DFT results

According to DFT-PBEsol, BaSrZrTiO6 in F-43m has a ρ of 5.777 g/cc, a mean NN distance of 2.154 Å, a lattice parameter a of 8.087 Å, an average distance between Ba and its 12 nearest neighbours of 2.860 Å and an average distance between Sr and its 12 nearest neighbours of 2.860 Å.
According to MACE-MPA-0 (machine-learned potential), Ni2SiGe in Pmc21 has an isotropic shear modulus μ (Hill approximation) of 66.92 GPa and a polycrystalline Young's modulus (Hill) of 174.5 GPa.
At the SCAN level, S substituting for N (next to 3 Al and 1 Ga) in ordered Ga0.5Al1.5NAs in R3m (site fraction 1/8) shows a D(E) averaged from about 0.4 eV below to about 0.4 eV above E_F of 0.108 states/eV per atom.
According to DFT-PBE, Ga2CS in R3m has a single-crystal elastic constant C13 of 31.81 GPa, a single-crystal elastic constant C33 of 118.5 GPa and a single-crystal elastic constant C44 of 33.50 GPa.
At the DFT-PBE level, Ba substituting for Sr in SrAl2Si2 in P-3m1 (site fraction 1/6) shows a lattice parameter a of 4.217 Å, a c of 7.498 Å, an average bond length at the dopant site (6 nearest neighbors) of 3.251 Å and a lattice volume change on a per-atom basis of 1.334 %.
At the DFT-PBEsol level, a neutral Y vacancy (3-fold site) in Sr2Y2CP2 in P-6m2 (28-atom cell) shows a mean radial displacement of the defect's first coordination shell (positive outward) of 0.297 Å and a max. displacement of host atoms of 0.297 Å.
At the PET-OMat-S (machine-learned potential) level, the (100) surface of CoNi2Al3 in Cmmm (8.1 Å film) shows a γ_surf of 1.63 J/m².
At the DFT-PBEsol level, KLaHf2O6 in I-42m (remark: doubtful) shows an average electron effective mass of 1.95 mₑ.
At the DFT (LDA) level, a neutral vacant Pb site (next to 3 Br and 3 I) in Pb2SnBr2I4 in P3m1 (relative to the pure elements, supercell of 36 atoms) (remark: doubtful) shows a formation enthalpy of 3.67 eV.
At the PET-OMAD-S (machine-learned potential) level, GeSi3C3Sn in Pm (remark: doubtful: it relaxed to a cell whose proportions differ from the given one's by over 8%) shows a volume of 13.9 Å³/atom.
At the DFT-PBEsol level, Sc substituting for Sr in SrHfC3N6 in R3 (site fraction 1/4) shows a net spin magnetisation per cell of 0.997 μ_B and a largest local magnetic moment (spin contribution) of 0.212 μ_B.
At the DFT-PBEsol level, WCoIr in Imma shows a ΔH_f of 0.03 eV atom⁻¹.
According to HSE06@PBE, a neutral native Hf interstitial in ordered Hf0.5Zr0.5O2 in P21 (supercell of 24 atoms) has a computed largest energy gap near the Fermi level of 3.286 eV and a computed HOMO-LUMO energy gap ΔE_HL of 0.843 eV.
According to PBE+D3(BJ), N substituting for S (next to 2 Mo and 1 Ti) in TiMo2ReS8 in Pmm2 (site fraction 1/16) has a D(E) averaged from about 0.4 eV below to about 0.4 eV above E_F of 0.454 states/eV per atom.
According to DFT (r2SCAN), the (001) surface of NiSi in Pmmn (4.7 Å film) (remark: doubtful) has a D(E) averaged from about 0.2 eV below to about 0.2 eV above E_F of 0.336 states/eV per atom.
According to DFT (r2SCAN), Hf3SSe2Te3 in P3m1 (remark: doubtful: it includes the strain energy of another functional's geometry) has a ΔH_f of -1.30 eV atom⁻¹.
At the DFT-PBEsol level, the zincblende ZnTe(110) surface (film 8.7 angstroms in thickness) shows a conduction band minimum below the vacuum level of 3.50 eV. In the lab, ZnTe (F-43m) shows an electron affinity of 3.53 eV.
At the DFT-PBEsol level, ordered Ta0.5Nb0.5C in P4/mmm shows a single-crystal elastic constant C13 of 105.9 GPa, a single-crystal elastic constant C33 of 804.9 GPa and a single-crystal elastic constant C44 of 192.1 GPa.
According to DFT-PBEsol, Bi substituting for Hg in CdHgZn2Se2S2 in Pm (1 in 4) has a lattice parameter a of 6.994 Å, a length of lattice vector b of 4.000 Å, a c of 7.201 Å, an average bond length at the dopant site (4 nearest neighbors) of 2.763 Å and a lattice volume change on a per-atom basis of 1.302 %.
At the DFT-PBEsol level, Cr substituting for Mn in MnS in Fm-3m (site fraction 1/16) (remark: not the ground state) shows an energy of substitution of -0.06 eV.
At the rSCAN level, A15 Nb3Ge in Pm-3n shows a D(E) averaged from about 0.4 eV below to about 0.4 eV above E_F of 1.073 states/eV per atom.
At the DFT-PBE level, ZrNiSi2 in Pmn21 shows a volume of 14.5 Å³/atom.
At the DFT-PBEsol level, the In3PAsSb(010) surface in Imm2 (film 6.5 angstroms in thickness) shows a γ_surf of 0.56 J/m².
According to DFT (LDA), MgSn5O6 in Pm has an average electron effective mass of 0.36 mₑ.
At the DFT-PBE level, Al6PAs2Sb3 in Pm shows an average distance between Al and its 4 nearest neighbours of 2.576 Å.
At the DFT-PBEsol level, the CoPdNi(110) surface in I4mm (film 7.3 angstroms in thickness) shows an electron work function of 4.96 eV.
At the DFT-PBEsol level, corundum (Al2O3) shows a volume of 8.6 Å³/atom. Experimentally, Al2O3 (R-3c) has a volume of 8.47 Å³/atom (diffraction).
At the DFT-PBEsol level, Sb substituting for Te in alpha-GeTe ((0001)-oriented, in-plane biaxial strain of +1%, 1 of 16 sites doped) shows an energy of substitution of 0.66 eV.
According to PET-OMAD-S+D3(BJ) (machine-learned potential), an atomically thin sheet of In2GaSe2S in Cm (2-layer stack) has a cleavage energy of 0.47 J/m².
According to DFT (r2SCAN), WMoSO3 in Amm2 has an average distance between S and its 3 nearest neighbours of 2.322 Å.
At the DFT (r2SCAN) level, CoCuSn2 in P-3m1 shows a D(E) averaged from about 0.4 eV below to about 0.4 eV above E_F of 0.587 states/eV per atom.
According to MS2, the body-centered cubic Nb(001) surface (film 14.7 angstroms in thickness) (remark: doubtful: it includes the strain energy of another functional's geometry) has a γ_surf of 2.66 J/m². Experimentally, Nb (Im-3m) has a mean surface energy of 2.1 J/m² (high temperature, printed temperature unit doubtful).